r2SCAN meta-GGA run on C₅GeSn₂ in Amm2 finished: formation energy = 1.09 eV per atom
PBEsol+DMFT run on Cu3SeF8 in C222, on the lattice of Cu3TeF8 finished: computed band gap = 0.00 eV
r2SCAN meta-GGA run on hexagonal O₈U₃, started as P-62m finished: volume = 15.1 Å³ per atom [expt.: O8U3 (C222): volume 15.08 Å³/atom (diffraction)]
r2SCAN meta-GGA run on InYZn₂ in Cmcm finished: computed band gap = 0.00 eV